Calculated properties

Crystal & Space group & System & Method & Remark & Result & expt. \\
\hline
HfMo$_{2}$O$_{8}$ (hafnium molybdate) & - & V$_\text{O}$ (q = 0) (2-fold site) in a sheet, 33-atom simulation cell & SCAN & - & ionization energy 6.76 eV & - \\
CsLiTlBi & R3m & (11-20) surface, 7.3 Å film & r²SCAN & - & calculated band gap 0.61 eV & - \\
MgY$_{2}$GeO$_{6}$ & R$\bar{3}$ & - & GGA-PBEsol & - & shear modulus (Hill average) 63.09 GPa; Young's modulus (Hill average) 164.2 GPa; elastic constant C11 280.1 GPa; elastic constant C12 123.3 GPa; elastic constant C13 52.00 GPa & - \\
Rb$_{2}$PtH$_{6}$ & Fm$\bar{3}$m & - & TPSS & doubtful: it includes the strain energy of another functional's geometry & energy of formation -0.34 eV/atom & - \\
MnFe$_{3}$Ni$_{3}$ & R3m & Pt$_\text{Ni}$ (site 1 of 3), doped with 16.7% platinum & r2SCAN+rVV10 & - & density of states within about 0.4 eV of the Fermi level 0.860 states/eV per atom; spin polarisation near the Fermi level -62.32 %; net spin moment of the cell 28.2 μB; largest spin moment on one atom 3.447 μB & - \\
CoPt & P2$_{1}$/m & - & PET-OMat-S (machine-learned potential) & - & volume 13.5 Å³/atom & CoPt (P4/mmm): volume = 13.34 Å³/atom (diffraction) \\
Zn8SeTe7 & Pmm2 & - & M08-SO & - & onset of strong absorption (10 per μm) 4.434 eV; reflectance at 589 nm 18.77 %; refractive index at 589 nm 2.529; refractive index at 193 nm 3.691 & - \\
VTa$_{4}$NbC$_{6}$ & P3m1 & Ti$_\text{V}$, 1 of 4 replaced & MACE-MPA-0 (machine-learned potential) & - & substitution energy -1.54 eV & - \\
Zr$_{3}$Al$_{2}$O & P4$_{1}$32 & N$_\text{O}$, 1 of 4 replaced & GGA-PBEsol & - & density of states within about 0.4 eV of the Fermi level 0.561 states/eV per atom & - \\
Ca$_{3}$FeN$_{3}$ & Cmcm & - & PET-OMat-S (machine-learned potential) & - & volume 15.4 Å³/atom & - \\
Y$_{5}$RuIr$_{4}$(110) surface & P4/mmm & 7.2 Å thick layer & GGA-PBEsol & - & surface energy 1.64 J/m2 & - \\
NiAgBi2 & P-3m1 & - & HSE & doubtful: it includes the strain energy of another functional's geometry & energy of formation -0.02 eV/atom & - \\
Mg$_{2}$C (dimagnesium carbide) & Fm$\bar{3}$m & - & LDA & - & calculated widest gap near the Fermi level 0.754 eV; calculated gap between filled and empty levels 0.754 eV & - \\
CaV$_{2}$O$_{6}$ (calcium metavanadate) & C2/c & Ti$_\text{V}$, 1 of 8 replaced & r2SCAN+rVV10 & - & net spin moment of the cell 1 μB; largest spin moment on one atom 0.789 μB & - \\
K2HfTaO6 & Fm-3m & Rb substituting for K, 1 in 8 & r²SCAN & - & lattice constant a 8.151 Å; mean distance from the doped site to its 12 nearest neighbours 2.903 Å; change in volume per atom 0.379 % & - \\
Cu$_{2}$AlGaS$_{4}$ & C2 & - & PET-OMAD-S (machine-learned potential) & - & volume 18.2 Å³/atom & - \\
Ag2In9Pb & Cm & close pair & r²SCAN & - & density of states within about 0.4 eV of the Fermi level 0.416 states/eV per atom & - \\
Sr3Sc4O9 & R3 & Hg substituting for Sc (site 2 of 4), 1 in 8 & r²SCAN & - & calculated widest gap near the Fermi level 2.868 eV; calculated gap between filled and empty levels 0.000 eV & - \\
Cd2GeSe4 & Fmm2 & - & HSE & - & calculated band gap 2.32 eV & - \\
LaAu$_{2}$GaSi & P4/nmm & - & PET-MAD-S 1.6 (machine-learned potential) & - & shear modulus (Hill average) 43.30 GPa; Young's modulus (Hill average) 113.8 GPa; elastic constant C11 154.5 GPa; elastic constant C12 59.46 GPa; elastic constant C13 87.49 GPa; elastic constant C33 145.7 GPa & - \\
KP (potassium monophosphide) & P2$_{1}$2$_{1}$2$_{1}$ & (100) slab, 15.0 Å thick layer & GGA-PBEsol & doubtful: the gap is so narrow that the bands may be crossed or inverted & calculated smallest direct gap 0.079 eV & - \\
Sc$_{4}$NiCu$_{2}$Ga & R$\bar{3}$m & - & AM05 & - & density of states within about 0.4 eV of the Fermi level 0.755 states/eV per atom & - \\
Pt$_{7}$ZnSi$_{2}$(100) surface & I4/mmm & 7.9 Å thick layer & HSE & - & calculated band gap 0.00 eV & - \\
Ti$_{2}$CoNiSi$_{2}$(010) surface & Pmc2$_{1}$ & 6.9 Å thick layer & HISS & - & work function 3.83 eV & - \\
Ta$_{4}$VMoC$_{4}$ & P$\bar{1}$ & Zr$_\text{Ta}$ (site 2 of 2), 1 of 12 replaced & N12 & doubtful: it includes the strain energy of another functional's geometry & substitution energy -0.02 eV & - \\
Ru$_{2}$CoAl$_{3}$(100) surface & P4/nmm & 4.1 Å thick layer & GGA-PBEsol & - & surface energy 2.59 J/m2 & - \\
Ti$_{2}$CoNi$_{2}$Si$_{10}$ & R$\bar{3}$m & V$_\text{Si}$ (q = 0) (next to 1 Co, 3 Ni and 6 Si), 45-atom simulation cell & r²SCAN & - & mean outward shift of the defect site's first shell of neighbours -0.019 Å; largest shift of a host atom 0.045 Å & - \\
Cs$_{2}$IrF$_{2}$Br$_{4}$ & C2/m & Al$_\text{Ir}$, 1 of 4 replaced & vdW-DF2 & - & net spin moment of the cell 3.99 μB; largest spin moment on one atom 0.839 μB & - \\
Sc4Zr5 & I4/mmm & - & PET-MAD-S 1.6 (machine-learned potential) & - & volume 24.2 Å³/atom & - \\
HfNb2Sn & P21/m & (100) surface, 12.7 Å film & MACE-MPA-0 (machine-learned potential) & - & surface energy 1.83 J/m2 & - \\
BaPtIn$_{3}$(100) surface & I4mm & 4.8 Å thick layer & PET-OMat-S (machine-learned potential) & - & surface energy 0.56 J/m2 & - \\
C15 TaV2 & Fd-3m & In substituting for Ta, 1 in 8 & LDA & - & density of states within about 0.4 eV of the Fermi level 1.076 states/eV per atom & - \\